Simulation summary

## tetragonal ordered In0.5Ga0.5As0.5P0.5 [No. 115]
HISS results
theoretical Eg^dir: 1.670 eV

## rhombohedral ordered Mg0.2Cd0.2Zn0.6Se [No. 160], cell parameters taken from MgCdZn3S5
HSE results
theoretical Eg^dir: 2.606 eV

## monoclinic Cs2PbZn2Se3S [No. 8]
GGA-PBEsol results
theoretical Eg^dir: 1.579 eV

## chalcopyrite BeSiN2
mBEEF results
theoretical Eg^dir: 4.384 eV

## rhombohedral LaCuSeTe [No. 166]
sX-LDA results
theoretical Eg^dir: 1.507 eV

## trigonal AlPbO3 [No. 162], uniaxially strained by -1% along [11-20]
GGA-PBEsol results
theoretical Eg^dir: 0.229 eV

## AgAlO2 [P63/mmc], +2.25% uniaxial strain along [1-100], other dimensions held
DD-RSH-CAM results
theoretical Eg^dir: 4.705 eV

## rhombohedral BaB2HfO6 [No. 148]
M05-2X results
theoretical Eg^dir: 9.852 eV

## rhombohedral AuGeAs [No. 160], cell parameters taken from AuSiAs
HSE results
theoretical Eg^dir: 2.006 eV

## monoclinic Ca2Hf3O8 [No. 12], sheared by +1.5% between the [100] and [010] axes
HSE results
theoretical Eg^dir: 5.988 eV

## trigonal K3Ta2BiO9 [No. 164]
HISS results
theoretical Eg^dir: 4.619 eV
GH: 127.8 GPa
Hill-averaged Young's modulus: 316.2 GPa
second-order elastic constant C11: 362.3 GPa
second-order elastic constant C12: 107.5 GPa
second-order elastic constant C13: 131.1 GPa

## tetragonal InBN2 [No. 115], pressure: 3 GPa
GW (G0W0@PBEsol) results
theoretical Eg^dir: 1.628 eV

## Ti4Pt4In2BiSb [I-4], +4.5% uniaxial strain along [110], other dimensions held
HSE results
theoretical Eg^dir: 1.036 eV

## stannite Cu2ZnGeSe4 [I-42m], -2% biaxial strain in the (001) plane
TASK results
theoretical Eg^dir: 0.485 eV
measured: unstrained Cu2ZnGeSe4 (I-4): band gap = 1.38 eV (powder, diffuse reflectance)

## NaSrAlH6 [F-43m], +1.5% shear strain between [001] and [110]
HSE results
theoretical Eg^dir: 3.620 eV
total energy per atom referenced to zero strain: 0.216 meV per atom
shear stress τ: 0.381 GPa

## tetragonal Al3BN2P2 [No. 115], ε_biax = +2.4% in the (001) plane
WC results
theoretical Eg^dir: 0.656 eV